{"compound": "CuCd", "space_group": "P4/mmm", "method": "DFT-LDA", "electronic DOS in a window of about ±0.2 eV centered on the Fermi energy [states/eV per atom]": 0.246, "Fermi velocity averaged over the Fermi surface [10⁵ m/s]": 14.08}
{"compound": "CaCu5-type YCu5", "method": "GGA-PBEsol", "ab-plane electron-phonon resistivity at 300 K [μΩ·cm]": 14.28, "c-axis ρe-ph at 300 K [μΩ·cm]": 6.306, "dimensionless electron–phonon coupling λel-ph": 0.247, "electron MFP at 300 K [nm]": 10.18}
{"compound": "B2NP", "space_group": "P-4m2", "method": "GGA-PBEsol", "remark": "doubtful: the gap is so narrow that the bands may be inverted", "average electron effective mass [m₀]": 0.23}
{"compound": "chalcopyrite AgAlSe2", "space_group": "I-42d", "method": "PBE+D3(BJ)", "mean atomic volume [Å3/atom]": 24.7, "expt.": "volume = 23.83 Å³/atom (diffraction)"}
{"compound": "CsCl-type RbI", "space_group": "Pm-3m", "method": "r2SCAN meta-GGA", "mean atomic volume [Å3/atom]": 43.6, "expt.": "RbI (Fm-3m): volume = 49.47 Å³/atom (diffraction)"}
{"compound": "ordered Sc0.5In0.5N", "space_group": "P3m1", "method": "GW (G0W0 from PBE)", "calculated electronic band gap [eV]": 2.10}
{"compound": "wurtzite boron phosphide", "space_group": "P63mc", "system": "external pressure of 2 GPa", "method": "WC", "reciprocal of the direction-averaged inverse hole effective mass [m₀]": 0.366}
{"compound": "AlB3N4", "space_group": "P63mc", "method": "PET-OMat-S (machine-learned potential)", "mean atomic volume [Å3/atom]": 7.1}
{"compound": "NbIr", "space_group": "P4/mmm", "method": "GGA-PBE", "electronic DOS in a window of about ±0.2 eV centered on the Fermi energy [states/eV per atom]": 0.794, "Fermi velocity averaged over the Fermi surface [10⁵ m/s]": 6.337, "Drude plasma energy ħω_p averaged over directions [eV]": 7.931, "basal-plane Drude plasma energy ħω_p [eV]": 7.977, "Drude plasma frequency for light polarized along c [eV]": 7.839, "⟨ρλ⟩ (orientational average) [10⁻¹⁶ Ω m²]": 5.733}
{"compound": "wurtzite aluminum nitride", "space_group": "P63mc", "method": "PET-MAD-S 1.6 (machine-learned potential)", "isotropic average of the lattice thermal conductivity tensor at 300 K [W m⁻¹ K⁻¹]": 279.3, "in-plane (⊥ c) lattice thermal conductivity at 300 K [W m⁻¹ K⁻¹]": 284.5, "κph ∥ c at 300 K [W m⁻¹ K⁻¹]": 268.9, "orientation-averaged phonon thermal conductivity at 300 K for isotopically pure material [W m⁻¹ K⁻¹]": 279.6, "expt.": "thermal conductivity = 170 W/(m K) (manufacturer's data), thermal conductivity = 285 W/(m K) (295 K), thermal conductivity = 285 W/(m K) (300 K)"}
{"compound": "B6P", "space_group": "R-3m", "system": "-1.2% biaxial strain in the (0001) plane", "method": "GGA-PBEsol", "lowest zone-centre optic mode frequency (negative when imaginary) [1/cm]": 324.1, "isotropic average of the lattice thermal conductivity tensor at 300 K [W m⁻¹ K⁻¹]": 220.1, "in-plane (⊥ c) lattice thermal conductivity at 300 K [W m⁻¹ K⁻¹]": 231.1, "κph ∥ c at 300 K [W m⁻¹ K⁻¹]": 198.3, "orientation-averaged phonon thermal conductivity at 300 K for isotopically pure material [W m⁻¹ K⁻¹]": 249.7, "expt.": "unstrained B6P (R-3m): thermal conductivity = 0.38 W/(cm K) (polycrystal, 298 K, impure oligocrystalline sample); unstrained B6P (rhombohedral, R-3m): thermal conductivity = 0.38 W/(cm K); unstrained B6P (boron carbide type, R-3m): thermal conductivity = 38 W/(m K) (polycrystal, 300 K)"}
{"compound": "boron nitride", "space_group": "F-43m", "system": "external pressure of 4 GPa", "method": "GGA-PBEsol", "bulk elastic modulus [GPa]": 400, "expt.": "BN (zincblende, F-43m) at ambient pressure: bulk modulus = 382 GPa (angle-dispersive XRD)"}
{"compound": "L12 Pt3Cu", "space_group": "Pm-3m", "method": "GGA-PBE", "Fermi velocity averaged over the Fermi surface [10⁵ m/s]": 3.865}
{"compound": "Na2PtH4", "space_group": "I4/mmm", "method": "GGA-PBEsol", "c33 [GPa]": 48.45, "c44 [GPa]": 10.35, "ν (Hill average)": 0.275, "longitudinal acoustic velocity (polycrystalline average) [km/s]": 3.073, "polycrystalline shear wave velocity [km/s]": 1.713, "Debye temperature (elastic) [K]": 242.8}
{"compound": "ZrTiC", "space_group": "R3m", "method": "GGA-PBEsol", "bulk elastic modulus [GPa]": 134}
{"compound": "argutite (germania)", "system": "-2.4% biaxial strain parallel to (001)", "method": "SCAN", "ΔE vs. the undeformed cell [meV atom⁻¹]": 16.42, "mean in-plane normal stress in the tension-positive convention [GPa]": -11.50}